Simulation summary

Formula & Space group & Case & experimental value & Method & Remark & Result \\
\hline
orthorhombic Ba₂YCu₃O₇ & - & - & - & r2SCAN+D3 & without LO-TO splitting & top zone-centre optical mode 587 cm-1 \\
YAG (Y3Al5O12) & Ia-3d & - & - & r2SCANh & the highest polar mode's & Γ-point TO mode frequency 799 cm-1 \\
ZnCr₂O₄ (zinc chromium oxide) & No. 227 & - & - & vdW-DF-cx & - & m_spin(Cr) 2.32 μ_B \\
ZrCl₃ (zirconium chloride) & No. 193 & - & - & HSE06+D3 & - & m_spin(Zr) 0.25 μ_B \\
Y5Sn3 & P63/mcm & - & volume = 28.03 Å³/atom (diffraction) & hybrid DFT (HSE06) & - & cell volume per atom 28.5 Å^3/atom \\
witherite (BaCO3) & Pnma & - & a = 5.31 Å (oP20, on the paper's own axes) & hybrid DFT (HSE06) & - & a 6.510 angstrom; unit cell dimension b 5.315 angstrom; c lattice constant 8.921 angstrom \\
D023 HfAl3 & I4/mmm & - & a = 3.989, c = 17.156 Å (ZrAl3 type) & PBE0 & - & a 3.981 angstrom; c lattice constant 17.117 angstrom \\
monticellite (CaMgSiO₄) & - & - & formation enthalpy = -2253.1 kJ/mol (monticellite, 298 K) & optB88-vdW & - & ΔHf -3.22 eV/atom \\
PbO & P4/nmm & - & - & r2SCANh & - & electronic contribution to the dielectric constant 5.24 \\
zircon-type LuVO4 & I41/amd & - & volume = 12.80 Å³/atom (298 K, diffraction) & RPBE & - & cell volume per atom 13.5 Å^3/atom \\
greenockite (CdS) & - & - & band gap = 2.42 eV (wurtzite, at Γ) & r2SCAN-L & - & calculated minimum direct band gap 1.41 eV \\
chalcopyrite CdGeP₂ & - & at the r²SCAN equilibrium geometry & band gap = 1.8 eV & r2SCAN with spin-orbit coupling & - & calculated minimum direct band gap 1.25 eV \\